Task: estimate the DFT-r2SCAN result for a freestanding sheet of ordered NbSe1.5S0.5 (biaxially strained in plane by +2.25%).
Answer: density of states within about 0.2 eV of the Fermi level 0.729 states/eV per atom

Q: What does DFT-PBE give for Sc2AlBi3 (space group P-6m2, hexagonal)?
A: The density of states within about 0.2 eV of the Fermi level is 0.393 states/eV per atom.

Task: estimate the DFT-PBE result for LiSc (space group Pm-3m, cubic).
Answer: density of states within about 0.2 eV of the Fermi level 1.426 states/eV per atom and mean Fermi velocity 2.476 10⁵ m/s

Task: estimate the DFT-r2SCAN result for Bi-I ([1-100], [0001] shear strain component = +4.5%) (remark: doubtful: the k-mesh, or the interpolation on it, may be too coarse).
Answer: density of states within about 0.2 eV of the Fermi level 0.046 states/eV per atom

Task: estimate the DFT-r2SCAN result for OsRuB4 (space group Pmm2, orthorhombic) (-2% (001) biaxial strain).
Answer: density of states within about 0.2 eV of the Fermi level 0.191 states/eV per atom, energy relative to the unstrained cell 16.27 meV/atom and mean in-plane stress, positive in tension -14.90 GPa

Q: What does WC give for MnFe3N (space group Pm-3m) (-1% uniaxial strain along [110])?
A: The density of states within about 0.2 eV of the Fermi level is 1.433 states/eV per atom, the spin polarisation near the Fermi level is -14.80 % and the largest spin moment on one atom is 3.420 μB.

Q: What does DFT-r2SCAN give for 1T-PtSe2 (space group P-3m1) (-1% uniaxial strain along [0001])?
A: The density of states within about 0.2 eV of the Fermi level is 0.196 states/eV per atom and the mean Fermi velocity is 4.771 10⁵ m/s.

Task: estimate the DFT (LDA) result for a freestanding sheet of NbMoTe4 (biaxially strained in plane by +2%).
Answer: density of states within about 0.2 eV of the Fermi level 0.781 states/eV per atom

Task: estimate the DFT-PBE result for Hf2TiCN2 (space group P3m1, trigonal) (+1% equibiaxial strain in (11-20), other strain components zero).
Answer: density of states within about 0.2 eV of the Fermi level 0.312 states/eV per atom, energy relative to the unstrained cell 3.907 meV/atom and mean in-plane stress, positive in tension 5.733 GPa

Task: estimate the DFT (LDA) result for CaCuGeSe3 (space group P-6, hexagonal).
Answer: density of states within about 0.2 eV of the Fermi level 0.359 states/eV per atom

Task: estimate the DFT-PBEsol result for Ti4CN (space group I-4m2) (-1% biaxial strain in the (001) plane).
Answer: density of states within about 0.2 eV of the Fermi level 0.503 states/eV per atom, energy relative to the unstrained cell 3.881 meV/atom and mean in-plane stress, positive in tension -4.911 GPa

Q: What does DFT-PBE give for NbWO4 (space group Cmmm) (-1.6% uniaxial strain along [100]) (remark: doubtful: the average over energy may be far from the value at the Fermi level itself, and can even change the other way)?
A: The density of states within about 0.2 eV of the Fermi level is 0.495 states/eV per atom.

Task: estimate the PBE+rVV10L result for Fe3CoB2 (space group Fmm2) (+2.4% uniaxial strain along [010]).
Answer: density of states within about 0.2 eV of the Fermi level 0.771 states/eV per atom, spin polarisation near the Fermi level -21.23 % and largest spin moment on one atom 2.054 μB

Task: estimate the DFT-PBE result for TaW (space group Cmmm, orthorhombic) (-3.6% (100) biaxial strain).
Answer: density of states within about 0.2 eV of the Fermi level 0.669 states/eV per atom, mean Fermi velocity 6.855 10⁵ m/s, energy relative to the unstrained cell 53.91 meV/atom and mean in-plane stress, positive in tension -15.27 GPa

Task: estimate the DFT-PBE result for a freestanding sheet of FeI2 (biaxially strained in plane by -1.2%).
Answer: density of states within about 0.2 eV of the Fermi level 1.048 states/eV per atom, spin polarisation near the Fermi level -99.82 %, largest spin moment on one atom 3.441 μB, energy relative to the unstrained cell 1.711 meV/atom and mean in-plane stress, positive in tension -0.524 N/m

Task: estimate the DFT-PBEsol result for Pt5NiGe3Si (space group Amm2) (-2% uniaxial strain along [100]).
Answer: density of states within about 0.2 eV of the Fermi level 0.421 states/eV per atom, energy relative to the unstrained cell 4.079 meV/atom and uniaxial stress, positive in tension -4.281 GPa

Task: estimate the WC result for PbSi3C2Ge2 (space group P3m1).
Answer: density of states within about 0.2 eV of the Fermi level 0.189 states/eV per atom

Task: estimate the DFT (LDA) result for Mg2GeZnS4 (space group P4mm).
Answer: density of states within about 0.2 eV of the Fermi level 0.050 states/eV per atom

Task: estimate the vdW-DF2 result for VOCl (space group Pmmn) (-2.4% biaxial strain in the (001) plane).
Answer: density of states within about 0.2 eV of the Fermi level 0.645 states/eV per atom, spin polarisation near the Fermi level 100 %, largest spin moment on one atom 1.950 μB, energy relative to the unstrained cell 11.10 meV/atom and mean in-plane stress, positive in tension -4.374 GPa
Measurements on unstrained VOCl (orthorhombic, Pmmn) find an ordered moment of 1.48 μB (for V, 4 K).

Task: estimate the WC result for MnFe7 (space group Cmmm, orthorhombic).
Answer: density of states within about 0.2 eV of the Fermi level 0.960 states/eV per atom, spin polarisation near the Fermi level 46.56 % and largest spin moment on one atom 2.201 μB

Task: estimate the DFT-r2SCAN result for TaFePb2Si2 (space group C2/m, monoclinic).
Answer: density of states within about 0.2 eV of the Fermi level 0.465 states/eV per atom, spin polarisation near the Fermi level -16.34 % and largest spin moment on one atom 2.818 μB

Q: What does DFT (LDA) give for CoFe (space group Cm, monoclinic) (+0.8% axial strain in the [100] direction)?
A: The density of states within about 0.2 eV of the Fermi level is 0.769 states/eV per atom, the spin polarisation near the Fermi level is -63.43 % and the largest spin moment on one atom is 2.717 μB.
Experiment gives unstrained Fe0.5Co0.5 (B2, Pm-3m) an ordered moment of 3 μB (for Fe, ordered alloy, approximate value, polarised neutron diffraction).

Q: What does DFT-PBEsol give for Ni3Cu3Sn2 (space group Amm2)?
A: The density of states within about 0.2 eV of the Fermi level is 0.514 states/eV per atom.

Task: estimate the DFT-PBEsol result for NiPd (space group P-6m2).
Answer: density of states within about 0.2 eV of the Fermi level 1.947 states/eV per atom, spin polarisation near the Fermi level -82.13 %, shear modulus (Hill average) 64.35 GPa, Young's modulus (Hill average) 174.8 GPa, elastic constant C11 298.6 GPa and elastic constant C12 161.5 GPa

Q: What does DFT-r2SCAN give for ordered PtSe0.5Te1.5 (space group Pm, monoclinic)?
A: The density of states within about 0.2 eV of the Fermi level is 0.302 states/eV per atom.

Q: What does DFT-PBEsol give for Ni4GeSi3 (space group Amm2) (+0.75% biaxial strain in the (001) plane)?
A: The density of states within about 0.2 eV of the Fermi level is 0.295 states/eV per atom, the energy relative to the unstrained cell is 1.217 meV/atom and the mean in-plane stress, positive in tension is 2.179 GPa.

Q: What does DFT-PBEsol give for CoSe (space group P63/mmc, hexagonal) (+0.5% axial strain in the [0001] direction)?
A: The density of states within about 0.2 eV of the Fermi level is 0.928 states/eV per atom, the energy relative to the unstrained cell is 0.184 meV/atom and the uniaxial stress, positive in tension is 0.929 GPa.

Task: estimate the optB88-vdW result for ordered HgS0.5Te0.5 (space group R3m, rhombohedral) (+1.5% axial strain in the [11-20] direction).
Answer: density of states within about 0.2 eV of the Fermi level 0.087 states/eV per atom, energy relative to the unstrained cell 0.546 meV/atom and uniaxial stress, positive in tension 0.411 GPa

Q: What does DFT-r2SCAN give for Ta2N3 (space group P-3m1, trigonal)?
A: The density of states within about 0.2 eV of the Fermi level is 0.378 states/eV per atom.

Q: What does DFT-PBE give for MnAu2 (space group I4/mmm) (-1.5% biaxial strain in the (001) plane)?
A: The density of states within about 0.2 eV of the Fermi level is 0.288 states/eV per atom, the mean Fermi velocity is 8.790 10⁵ m/s, the spin polarisation near the Fermi level is 3.06 % and the largest spin moment on one atom is 4.282 μB.
Experimentally, unstrained MnAu2 (I4/mmm) has an ordered moment of 3.6 μB (powder, for Mn, 0 K, neutron diffraction).

Task: estimate the LAK result for MnFeAlAs (space group P21, monoclinic) (+1% axial strain in the [100] direction).
Answer: density of states within about 0.2 eV of the Fermi level 0.447 states/eV per atom, spin polarisation near the Fermi level -6.51 % and largest spin moment on one atom 2.860 μB

Task: estimate the DFT-PBE result for NbTaO4 (space group I-4m2).
Answer: density of states within about 0.2 eV of the Fermi level 0.255 states/eV per atom